{"formula": "In5B2P5As2", "sg": "Imm2, orthorhombic", "xc": "SevenNet-0+D3(BJ) (machine-learned potential)", "energy of formation [eV per atom]": 0.0}
{"formula": "L10 iron platinum", "sg": "P4/mmm, tetragonal", "xc": "PBEsol+SOC", "density of states within about 0.2 eV of the Fermi level [states/eV per atom]": 0.678, "largest spin moment on one atom [μB]": 2.834, "largest orbital moment on one atom, in size [μB]": 0.062, "expt.": "ordered moment 2.8 μB (for Fe, by neutron diffraction, on a bulk sample)"}